First-principles data

trigonal Li2Ca4O5 [P-3m1, No. 164]
functional: r2SCAN
energy gain upon hole self-trapping: 0.39 eV
position of the hole polaron level relative to the valence band edge: 1.43 eV

trigonal magnesium metaniobate (MgNb2O6) [P-31m, No. 162]
functional: r2SCAN
crystallographic density Dx: 4.86 g cm⁻³
E_hull (compound itself excluded from the hull): 105 meV per atom
energy of cohesion: 6.40 eV per atom
lab value: MgNb2O6 (magnocolumbite, Pbcn): density 4.99 g/cm³

Hg center in 1e18 cm⁻³ doped Ga17In19N36 of thickness 1000 nm
functional: VASP (HSE06 on PBE+U geometries)
Et − Ev: 0.7387 eV
log10 of the trap-assisted (SRH) recombination lifetime: -8.77 s
open-circuit voltage (VOC): 1.17 V

carlfriesite (CaTe3O8)
functional: r2SCAN
crystallographic density Dx: 5.66 g cm⁻³
E_hull (compound itself excluded from the hull): -29 meV per atom
energy of cohesion: 4.17 eV per atom
lab value: density 5.699 g/cm³ (carlfriesite, calculated from cell, X-ray)

ScIrAs [P4/nmm]
functional: r²SCAN+rVV10
net spin moment: 0.00 Bohr magnetons per atom

half-Heusler MgCuBi [F-43m, No. 216]
functional: r2SCAN
heat of formation: -0.15 eV per atom

orthorhombic potassium tetraselenoantimonate (K3SbSe4) [Cmc21, No. 36]
functional: r²SCAN+rVV10
volume: 31.4 Å^3/atom
lab value: K3SbSe4 (R3c): volume 31.74 Å³/atom (diffraction)

tetragonal LaIrZnSnSi [P4/nmm, No. 129], (101) facet
functional: r2SCAN
specific surface energy: 1.19 J/m^2

cubic IrZn2Ga [F-43m, No. 216]
functional: PBE
volume: 14.5 Å^3/atom

cubic CaScAu2 [Fm-3m, No. 225]
functional: r²SCAN+rVV10
volume: 20.7 Å^3/atom

cubic Ba2RhTaO6 [Fm-3m, No. 225]
functional: r2SCAN
volume: 13.3 Å^3/atom

AlN: AlN with 1 C and 2 O added, and 2 N removed, in charge state −2, structure 2c7d47
functional: r2SCAN
E_rel (start = 0): -0.62 eV

orthorhombic Li3AgO2 [Ibam, No. 72]
functional: r2SCAN
volume: 10.4 Å^3/atom

rock-salt vanadium mononitride
functional: r²SCAN+rVV10
volume: 8.9 Å^3/atom
lab value: volume 8.82 Å³/atom (293 K, diffraction)

Lu3InSe6 [Fdd2]
functional: r²SCAN+rVV10
volume: 26.5 Å^3/atom

Pt5PbP [P4/mmm], (112) surface
functional: r2SCAN
specific surface energy: 1.04 J/m^2

orthorhombic Cs4NaGdO4 [P21212, No. 18]
functional: r2SCAN
volume: 25.2 Å^3/atom

monoclinic CsLuO2 [P21/m, No. 11], (001) facet
functional: HSE06, with the vacuum from r²SCAN+rVV10
HSE06 ionisation potential (IP) for the lowest-energy facet: 2.17 eV
HSE06 electron affinity: -1.13 eV

rhombohedral LiYS2 [R-3m, No. 166], P(S) defect
functional: r²SCAN+rVV10
emission linewidth at RT: 0.44 eV
defect Huang-Rhys factor S: 18.6

dolomite (calcium magnesium dicarbonate)
functional: r²SCAN+rVV10
volume: 10.5 Å^3/atom
lab value: volume 10.71 Å³/atom (diffraction)

Th2NiCu [Fm-3m]
functional: r2SCAN
heat of formation: -0.10 eV per atom

tetragonal Cs2MgF4 [I4/mmm, No. 139]
functional: r2SCAN
net spin moment: 0.00 Bohr magnetons per atom

zinc zeolitic imidazolate framework with the CH3 group in the 2-position and chlorine in the 4,5-positions
functional: our DFT code (PBE-D4)
real part of the refractive index: 1.454
static dielectric constant: 2.40
maximum diameter of a sphere that can be included: 9.27 Å

Al4Ga26In6N36:Ba
functional: VASP (PBE+U)
Et − Ev: 1.038 eV
capture barrier for holes: 0.188 eV
decimal logarithm of the coefficient of hole capture: -7.76 cm³/s
electron radiative capture coefficient: 0.0435 10⁻¹³ cm³/s